compound; symmetry; system; experimental value; functional; theoretical band gap [eV]
Si2AsP; -; sheet, +4% biaxial strain in its plane; -; DFT-HSE06; 2.1
GeS; R3m; -; GeS (orthorhombic distorted rocksalt, Pnma): band gap 1.7 eV; GW (G0W0@LDA); 0.5
ordered W₀.₅Mo₀.₅O₃; Pm; -; -; rVV10; 1.5
ThAu; Cmcm; (001)-plane biaxial strain: +0.5%; -; DFT-PBEsol; 0.0
SnSb₂O₆; R3; R3 configuration, 45% heteroatomic pairs; -; PBEsol0; 2.7
CdI2-type SnSe₂; -; under uniaxial strain of +0.5% in the [112̄0] direction; unstrained SnSe2 (1T layered hexagonal (trigonal), P-3m1): band gap 1.21 eV (77.6 K, scanning tunneling spectroscopy); DFT (LDA); 0.2
monoclinic NaOH; P2₁/m; (010)-plane biaxial strain: +1.5%; -; DFT-r2SCAN; 3.6
ScPbAsI₂; P6̄m2; -; -; DFT (LDA); 0.8
ordered Al₀.₇₅In₀.₂₅As; P4̄3m; under uniaxial strain of +0.5% in the [110] direction; -; DFT-PBE; 1.1
Fe₂PI; R3̄m; -; -; DFT-r2SCAN; 0.0
Pb2CO3Br2; P4/mbm; -; -; LAK; 3.5
CaMgTe₂; P3m1; -; -; revPBE; 2.5
Pb2Ge2Se3Te3; Cm; +1.5% biaxial strain in the (001) plane; -; DFT (LDA); 0.0
LaLuO3; P3m1; +2% biaxial strain in the (0001) plane, other dimensions held; unstrained LaLuO3 (perovskite, Pnma): optical gap 5.6 eV; WC; 4.0
Si₂CGe; Pmn2₁; applied [001]–[010] shear of +1.2%; -; GFN1-xTB (tight binding); 0.0
NaCl-type BaS; -; in the BaSe lattice; unstrained BaS (Fm-3m): band gap 4.0 eV; HSE06@PBE; 3.2
Pb3SiO8; C2/m; -; -; DFT-r2SCAN; 0.0
cotunnite (PbCl₂); -; -; band gap 4.88 eV (orthorhombic, 298 K); HSE06@PBE; 4.8
LaYLu2O6; Pm; -2% uniaxial strain along [100]; -; DFT-r2SCAN; 4.1
monoclinic HfO₂; -; (001)-plane biaxial strain: +1.5%; unstrained HfO2 (monoclinic, P21/c): band gap 5.7 eV; mBJ; 5.6
CuPt-ordered GaP₀.₅As₀.₅; -; (0001)-plane biaxial strain: +1.5%; unstrained GaP0.5As0.5 (alloy, F-43m): band gap 2.05 eV; DFT-PBE; 0.6
ScGaO₃; Cm; in the ScAlO₃ lattice; -; HSE03; 4.6
PtPdSi2; P21/m; -1.5% uniaxial strain along [100]; -; LAK; 0.0
WMo₂VS₈; Imm2; (010)-plane biaxial strain: -1.2%; -; DFT-r2SCAN; 0.0